Simulation summary

## SnSi3 (R3m)
HSE results
calculated E_g: 0.7 eV

## BaBiO2I (I4mm)
HSE results
calculated E_g: 2.9 eV

## Ni2CuAl3 (Cmmm), under 20 GPa pressure
HSE results
calculated E_g: 0.0 eV

## AgAlS2 (R3m)
GGA-PBEsol results
calculated E_g: 1.7 eV
measured: AgAlS2 (I-42d): band gap = 3.13 eV (single crystal, room-temperature gap)

## fluorite-type Al2Cu (Fm-3m)
HSE results
calculated E_g: 0.0 eV
measured: Al2Cu (Al2Cu type, I4/mcm): band gap = 0 eV (a metal, no gap)

## MgPb2SnSe4 (C2/m), under 3 GPa pressure
HSE results
calculated E_g: 0.5 eV

## Zn2HfO4 (C2/m)
PBEsol+U results
calculated E_g: 3.3 eV

## GeC (Imm2)
rMS-RPBEl results
calculated E_g: 0.3 eV

## Ag2MgGeSe2Te2 (C2), on the lattice of Ag2CdGeSe2Te2
evGW0@r2SCAN results
calculated E_g: 1.0 eV

## MgTe (R3m)
DD-RSH-CAM results
calculated E_g: 3.6 eV
measured: MgTe (phase not stated): band gap = 3.49 eV

## cubic NO2
HSE06+D3(BJ) results
calculated E_g: 4.7 eV

## As4S5 (P21), with the lattice vectors of P4S5
HSE06+D3(BJ) results
calculated E_g: 2.3 eV

## CdZn3O4 (R3m), -0.8% biaxial strain in the (11-20) plane
r²SCAN results
calculated E_g: 0.5 eV
measured: CdZn3O4 (alloy, P63mc): band gap = 2.46 eV (film, near-band-edge luminescence)

## RbBrF2 (R-3m), -0.75% biaxial strain in the (0001) plane
HISS results
calculated E_g: 5.5 eV

## Ge2STeSe2 (Cm)
r2SCAN+D3(BJ) results
calculated E_g: 1.0 eV

## Sn4GeSeTe4 (R3m)
HSE results
calculated E_g: 0.4 eV

## CdZn5Se6 (R3m), with the lattice vectors of CdZn5S6
DFT-LDA results
calculated E_g: 1.3 eV
measured: unstrained CdZn5Se6 (alloy, F-43m): band gap = 2.43 eV (295 K, free-exciton photoluminescence)

## CdZnSeTe (I212121)
r2SCANh results
calculated E_g: 1.7 eV

## Cs2PbZn2Te4 (C2/m)
HSE results
calculated E_g: 1.4 eV

## Mg2SSe (R-3m)
GGA-PBEsol results
calculated E_g: 1.9 eV

## WO3 (P-421m), ε_biax = -0.75% in the (100) plane
TM results
remark: doubtful: the cells may differ in a second way, such as a distortion that only some of them made, so their differences needn't come from the stated change
calculated E_g: 1.7 eV
measured: unstrained WO3 (γ, monoclinic I): band gap = 2.6 eV (298 K)

## CsNaLiF3 (I4mm)
DD-RSH-CAM+SOC results
calculated E_g: 12.3 eV

## HfPtS2Se2 (C2/m)
HSE results
calculated E_g: 0.7 eV

## LaYW2N6 (Amm2)
HSEsol+SOC results
calculated E_g: 2.0 eV

## Cs2NaInI4 (P2/m)
DFT-LDA results
calculated E_g: 2.6 eV

## TiTeSe2S2 (P-1), +3.6% biaxial (100) strain at constant perpendicular cell length
HSE03 results
calculated E_g: 0.6 eV

## SrV2O6 (C2/m), ε_biax = +0.8% in the (010) plane
HSE results
calculated E_g: 4.1 eV

## RbMoSeO6 (P312), +2% axial strain in the [11-20] direction
WC results
calculated E_g: 0.0 eV

## Zn2SiGeSe6 (R3), under uniaxial strain of +1.5% in the [0001] direction, other dimensions fixed
HSE06+D3(BJ) results
calculated E_g: 1.0 eV

## cubic antiperovskite Ca3NSb
GW (G0W0@PBE) results
calculated E_g: 1.0 eV

## MgHg5Se4Te2 (P3m1)
LC-ωPBE results
calculated E_g: 4.2 eV

## Cd4S3Se (R3m)
DFT-LDA results
calculated E_g: 0.6 eV